Simulation summary

When Cd$_{4}$MgO$_{5}$ (space group I-4) is calculated with DFT (r2SCAN), the atomic volume is 15.3 Å³/atom.
We ran DFT (r2SCAN) on AlPdLiF$_{6}$ (space group P-31c) and found that its atomic volume is 10.9 Å³/atom.
We ran DFT (r2SCAN) on VCr$_{3}$GaSe$_{8}$ (space group R3m) and found that its atomic volume is 21.5 Å³/atom.
We ran DFT (r2SCAN) on BiAg$_{3}$S$_{3}$ (space group R3c) and found that its atomic volume is 22.8 Å³/atom.
When scheelite-type BiLiF$_{4}$ is calculated with DFT (r2SCAN), the atomic volume is 13.0 Å³/atom. In the lab, it shows a volume of 13.25 Å³/atom (diffraction).
When Mg$_{31}$CuO$_{32}$ (space group Pm-3m) is calculated with DFT (r2SCAN), the atomic volume is 9.3 Å³/atom.
We ran r²SCAN+rVV10 on TeSeO (space group P21/m) and found that its atomic volume is 20.6 Å³/atom.
When Li$_{2}$OHI (space group Pnma) is calculated with DFT (r2SCAN), the atomic volume is 19.1 Å³/atom. Experiment gives it a volume of 19.12 Å³/atom (diffraction).
When VCrMnO$_{4}$ (space group Imma) is calculated with r²SCAN+U, the atomic volume is 10.9 Å³/atom.
We ran r²SCAN+rVV10 on Pt$_{2}$Se$_{3}$S (space group P-3m1) and found that its atomic volume is 20.7 Å³/atom.
We ran DFT (r2SCAN) on Bi14Mo5O36 (space group C2) and found that its atomic volume is 15.2 Å³/atom.
When HfSi$_{2}$O$_{6}$ (space group C2/c) is calculated with DFT (r2SCAN), the atomic volume is 12.7 Å³/atom.
We ran r²SCAN+U on Cu3Ni(OH)6Cl2 (space group R-3m) and found that its atomic volume is 10.4 Å³/atom.
When MnGaF$_{5}$·2H$_{2}$O (space group Imma) is calculated with r²SCAN+U, the atomic volume is 10.3 Å³/atom.
We ran DFT (r2SCAN) on InCu$_{2}$F$_{6}$ (space group Pnnm) and found that its atomic volume is 13.7 Å³/atom.
When BeB2C2 (space group Pmmn) is calculated with DFT (r2SCAN), the atomic volume is 7.8 Å³/atom.